With PET-OMAD-S (machine-learned potential), we obtain for TiRuCN (R3m, no. 160) an E_f of -0.53 eV atom⁻¹.

With DFT-PBE, we obtain for Ti3Mo3Co7 (R3m, no. 160) a density of states N(E) averaged over approximately EF ± 0.4 eV of 1.197 states/eV per atom.

In the lab, InP (F-43m) shows a shear modulus of 33 GPa and a Young's modulus of 89 GPa. With DFT-PBE, we obtain for wurtzite InP (P63mc) a G_VRH of 30.55 GPa, a VRH-averaged elastic modulus E of 78.22 GPa, an elastic constant C11 of 103.4 GPa, an elastic constant C12 of 42.17 GPa and an elastic constant C13 of 30.96 GPa.

As measured, unstrained EuAg5 (P6/mmm) has a volume of 21.17 Å³/atom (diffraction). Calculations on EuAg5 (P6/mmm, no. 191) (-1% equibiaxial strain in (0001)) with DFT-PBE yield an average volume per atom of 21.5 Å³ per atom.

Calculations on Li2PbGeS4 (I-4, no. 82) (at the lattice parameters of Li2PbGeSe4) with HSE06@PBE yield a calculated lowest direct band-gap energy E_dir of 2.623 eV.

Calculations on W2PtReS8 (P3m1, no. 156) with rVV10 yield a density of states N(E) averaged over approximately EF ± 0.4 eV of 0.440 states/eV per atom, a spin polarization ratio near the Fermi energy of 6.12 % and a largest local magnetic moment (spin contribution) of 0.249 μB.

With SevenNet-l3i5 (machine-learned potential), we obtain for OsIrGe (P4/nmm) an E_f of 0.06 eV atom⁻¹.

Calculations on AlVC2 (P3m1, no. 156) (under uniaxial strain of -1% in the [0001] direction) with DFT-PBEsol yield a unit-cell edge length a of 3.354 Å, a length of lattice vector c of 12.79 Å, a ρ of 4.077 g/cc, a mean nearest-neighbour distance of 1.963 Å, a minimum first-shell distance around C of 1.889 Å and a longest C bond length in the first coordination shell of 2.138 Å.

Calculations on Mn2SbPb (P-6m2, no. 187) (-1% equibiaxial strain in (0001)) with MS2 yield a total magnetic moment per atom of 1.70 μB per atom.

Calculations on BaGeH4 (P4/nmm, no. 129) with rev-vdW-DF2 yield a ρ of 4.450 g/cc, a mean nearest-neighbour distance of 2.126 Å, a unit-cell edge length a of 4.081 Å, a length of lattice vector c of 9.588 Å and a mean radius of the first coordination shell around the hydrogen site of 2.560 Å.

With DFT-PBEsol, we obtain for a freestanding sheet of InSbTe3 (in-plane εxx = εyy = -0.75%) (remark: doubtful) an electron affinity χ of 4.55 eV.

With DFT-r2SCAN, we obtain for Sr2PtO2S2 (I4/mmm) a density of states N(E) averaged over approximately EF ± 0.2 eV of 0.446 states/eV per atom.

Calculations on Cd2AsCl (P3m1) (-3.6% biaxial strain in the (0001) plane) with DFT-PBE (remark: without LO-TO splitting) yield a highest Γ-point phonon frequency of 231 cm⁻¹.

With revPBE, we obtain for Cd5ZnS3Se3 (P3m1, no. 156) an average volume per atom of 27.3 Å³ per atom.

Calculations on quartz (SiO2) (P3_121, no. 152) with PBE+D3(BJ) (remark: doubtful) yield a hole effective mass (harmonic mean over directions) of 3.230 m_0.

With DFT-r2SCAN, we obtain for CuGaS2 (P3m1, no. 156) (remark: doubtful: it includes the strain energy of another functional's geometry) an E_f of -0.61 eV atom⁻¹.